DFT results

TiPd2 (space group I4/mmm), at 20 GPa
functional: PET-OMAD-S (machine-learned potential)
volume: 13.6 Å³ per atom

SrZrO3 (space group Cmcm), +1.8% shear strain between [100] and [001]
functional: PET-OMAD-S (machine-learned potential)
strain energy: 1.111 meV/atom
shearing stress (τ): 1.441 GPa

NiNb2O6 (space group P-421m)
functional: MACE-MPA-0 (machine-learned potential)
lowest optical phonon frequency at Γ (imaginary shown as negative): -77.19 cm^-1

MoTlOCl4 (space group C2)
functional: r2SCAN50
maximum local spin moment: 0.942 μ_B

hexagonal MgSc₂SnO₆ (space group P-6m2)
functional: HSE
volume: 12.0 Å³ per atom

tetragonal V₄Fe₂NiPtSn₄ (space group I-4), cell parameters taken from Nb₄Fe₂NiPtSn₄
functional: MACE-MPA-0 (machine-learned potential)
elastic tensor component C44: 22.87 GPa
Voigt-Reuss-Hill Poisson ratio ν_VRH: 0.357
polycrystalline longitudinal elastic wave velocity vl: 4.084 km/s
transverse sound velocity vt of the polycrystalline aggregate: 1.928 km/s
Debye temperature from elastic wave velocities: 245.2 K

matlockite-type BaFI (space group P4/nmm)
functional: WC
lowest optical phonon frequency at Γ (imaginary shown as negative): 65.99 cm^-1

orthorhombic LaSnO₂Br (space group Fmm2)
functional: N12
CBM effective mass: 2.71 m_0

WIrCoCu (space group F-43m), at 6 GPa
functional: r²SCAN
magnetization M: 0.30 μ_B/atom

monoclinic MnRh₂WO₈ (space group P2/m)
functional: GGA-PBEsol
remark: doubtful: it relaxed to a cell whose proportions differ from the given one's by over 8%
volume: 10.3 Å³ per atom

orthorhombic Hf₂TiVO₈ (space group Pmmn)
functional: SevenNet-l3i5 (machine-learned potential)
volume: 11.6 Å³ per atom

rhombohedral K₂InBiI₆ (space group R3)
functional: HSE
heat of formation: -1.03 eV atom⁻¹

cubic Ge₃Cl₈ (space group F-43c), 2 GPa
functional: evGW0@r2SCAN
calculated minimum direct band gap: 6.647 eV

FePt3Cu2 (space group P4/mmm)
functional: GGA-PBEsol
remark: doubtful: the cell is unstable against strain in DFT
elastic tensor component C11: 203.7 GPa
elastic tensor component C12: 251.6 GPa
elastic tensor component C13: 210.5 GPa
elastic tensor component C33: 283.1 GPa
elastic tensor component C44: 117.0 GPa

monoclinic La₄SbAs₂Te (space group P2/m)
functional: HSE12
lowest optical phonon frequency at Γ (imaginary shown as negative): 70.34 cm^-1

rhombohedral SnCd₄S₃Se₂ (space group R3m)
functional: r²SCAN
volume: 28.2 Å³ per atom

BaLa5Te8 (space group I-4)
functional: GGA-PBEsol
lowest optical phonon frequency at Γ (imaginary shown as negative): 66.03 cm^-1

tetragonal ZrNi₂Si₂ (space group I4/mmm), +2% biaxial strain parallel to (100)
functional: r²SCAN
volume: 13.9 Å³ per atom
lab value: unstrained ZrNi2Si2 (I4/mmm): volume 13.61 Å³/atom (diffraction)

tetragonal PZT 50/50 (Pb₂ZrTiO₆) (space group P4/mmm)
functional: WC
direction-averaged hole mass mh (harmonic mean): 0.427 m_0

KO2I (space group C2/c)
functional: HSEsol
calculated bandgap: 2.43 eV

tetragonal Sc₅Pt₄Sn (space group P4/mmm)
functional: MS-B86bl
N(E) within ~0.2 eV of EF: 0.562 states/eV per atom

tetragonal cesium tetrafluoromanganate(II) (Cs₂MnF₄) (space group I4/mmm)
functional: GGA-PBEsol
remark: not the ground state
K0: 35 GPa

hexagonal Hf₂Ti₂Al₃ (space group P6/mmm), -1.5% axial strain in the [1-100] direction
functional: GGA-PBEsol
volume: 17.1 Å³ per atom

Ag2HgGeS2Te2 (space group Ama2)
functional: r²SCAN
mass density: 6.091 g/cm3
average nearest-neighbor distance ⟨dNN⟩: 2.477 Å
cell parameter a: 8.636 Å
lattice constant b: 8.778 Å
lattice constant c: 11.63 Å

orthorhombic Nb₆Mo₅Al (space group Immm)
functional: GGA-PBEsol
N(E) within ~0.4 eV of EF: 0.644 states/eV per atom

tetragonal Ta₄V₅ (space group I4/mmm), cell parameters taken from Ta₄Nb₅
functional: PET-OMAD-S (machine-learned potential)
K0: 108 GPa

tetragonal Cd₂GeSiN₄ (space group I-42m), cell parameters taken from Zn₂GeSiN₄
functional: HSE
calculated bandgap: 2.71 eV

monoclinic C₆H₁₀S₂ (space group P2₁/c), -1.5% biaxial strain parallel to (001)
functional: HSE06+D3
volume: 10.6 Å³ per atom

tetragonal Na₂MgSiS₄ (space group I-42m)
functional: HSE
calculated minimum direct band gap: 4.606 eV
direction-averaged hole mass mh (harmonic mean): 0.979 m_0

monoclinic ScRhCoSi₂ (space group C2)
functional: r²SCAN
mass density: 6.043 g/cm3
average nearest-neighbor distance ⟨dNN⟩: 2.393 Å
cell parameter a: 5.482 Å
lattice constant b: 16.39 Å
lattice constant c: 5.549 Å
β (conventional cell): 119.6 deg

BaTiO3 (space group Pm-3m), on the lattice of BaTaO3
functional: GGA-PBEsol
K0: 126 GPa
lab value: unstrained BaTiO3 (cubic perovskite, Pm-3m): bulk modulus 200 GPa

Ca2CoO3 (space group Immm)
functional: PET-OMat-S (machine-learned potential)
volume: 12.5 Å³ per atom
lab value: Ca2CoO3 (Cm): volume 19.71 Å³/atom (diffraction)